Simulation summary

| crystal | symmetry | system | method | remark | result | experiment |
|---|---|---|---|---|---|---|
| Hf$_2$TaC$_3$ | #164 | - | rev-vdW-DF2 | - | softest optical mode frequency at q = 0 (negative if unstable) 104.0 cm^-1 | - |
| WMoCuAl$_9$ | #149 | - | r2SCAN | doubtful | intrinsic resistivity at 300 K 223.7 uOhm cm | - |
| Ag$_2$CdZn$_3$AlGaS$_8$ | #1 | - | PBEsol | - | electron effective mass m* 0.17 m_0 | - |
| In$_3$Ga$_2$P$_4$As | #44 | - | SevenNet-0 (machine-learned potential) | - | Hill-averaged shear modulus G$_H$ 26.69 GPa; Young's modulus E in the Hill approximation 69.71 GPa; Poisson's ratio (Voigt–Reuss–Hill average) 0.306; Vickers hardness H$_V$ from an empirical formula 4.030 GPa; longitudinal sound speed in the polycrystalline material 4.549 km/s; v$_t$ (polycrystal) 2.405 km/s | - |
| LaLi$_5$F$_8$ | #119 | - | r2SCAN | - | theoretical bandgap energy 7.71 eV | - |
| V$_2$Mn$_3$Al | #65 | uniaxially strained by +1.6% along [100] | r2SCAN | doubtful; without LO-TO splitting | maximum zone-center phonon frequency (no LO-TO splitting) 346 cm^-1 | - |
| RbCa2Cl5 | Immm | +2.4% shear strain between [010] and [100] | PBEsol | - | theoretical bandgap energy 4.76 eV | - |
| LuTaS4 | C2/c | - | HSE06 | without LO-TO splitting | maximum zone-center phonon frequency (no LO-TO splitting) 445 cm^-1 | - |
| HfTiCu | #107 | uniaxially strained by +1.5% along [100] | HSE06 | - | electronic DOS in a window of about ±0.2 eV centered on the Fermi energy 0.379 states/eV per atom; Fermi velocity averaged over the Fermi surface 4.160 10⁵ m/s; ΔE vs. the undeformed cell 1.646 meV atom⁻¹; σ (uniaxial, tension positive) 2.174 GPa | - |
| Sb$_3$ScSe$_2$S$_2$Te$_2$ | #8 | - | r2SCAN+D3(BJ) | - | average of the 4 shortest interatomic distances from the Sc site 2.660 Å | - |
| cubic perovskite BaZrO$_3$ | - | uniaxially strained by +2% along [001] | r2SCAN | - | average volume per atom 15.0 Å3/atom | unstrained BaZrO3 (Pm-3m): volume 14.73 Å³/atom (diffraction) |
| Cd$_2$Zn$_2$S$_3$Te | #160 | (0001) plane strained biaxially by -2% | r2SCAN | - | perpendicular strain ε$_⊥$ along the (0001) normal 1.374 % | - |
| Sc2Ti2O7 | C2/m | - | LDA | - | ΔE$_f$ -3.64 eV atom⁻¹ | - |
| In$_2$Si$_2$O$_7$ | #227 | - | LDA | - | theoretical bandgap energy 2.10 eV | - |
| MnTe | F-43m | - | optB88-vdW | not the ground state | magnetic moment 2.45 μB per atom | - |
| Ba$_5$SSe$_4$ | #71 | - | PBEsol | - | ΔE$_f$ -2.09 eV atom⁻¹ | - |
| W$_2$GaSi$_3$ | #99 | - | PET-OMat-S (machine-learned potential) | without LO-TO splitting | maximum zone-center phonon frequency (no LO-TO splitting) 391 cm^-1 | - |
| TiCu$_3$Zn$_4$ | #123 | - | HSE06 | - | ΔE$_f$ -0.08 eV atom⁻¹ | - |
| delafossite CuGaO$_2$ | #166 | uniaxial [0001] strain of +1.6%, laterally clamped | r2SCAN | - | softest optical mode frequency at q = 0 (negative if unstable) 132.7 cm^-1; mean clamped-ion dielectric constant 5.496; long-wavelength refractive index n$_∞$ averaged over polarisation directions 2.344; birefringence Δn (n$_e$ − n$_o$) -0.289 | - |
| 1T-TiSe$_2$ | #164 | +1.5% shear, axes [1$\bar{1}$00] and [0001] | r2SCAN | - | theoretical bandgap energy 0.00 eV | unstrained TiSe2 (1T, normal state (1x1x1), P-3m1): band gap 0.08 eV (300 K, ARPES) |
| KRbMg$_2$Bi$_2$ | #99 | - | HSE06 | - | theoretical smallest direct gap 0.969 eV | - |
| Mg$_3$Be$_3$Se$_4$Te$_2$ | #156 | - | PET-MAD-S 1.6 (machine-learned potential) | - | ΔE$_f$ -0.94 eV atom⁻¹ | - |
| CuGeSb | #198 | - | PET-OMAD-S (machine-learned potential) | - | longitudinal sound speed in the polycrystalline material 3.675 km/s; v$_t$ (polycrystal) 1.308 km/s; elastic Debye temperature θ$_D$ 165.7 K | - |
| GaAl$_3$PN$_3$ | #6 | - | r2SCAN | - | compression modulus 161 GPa | - |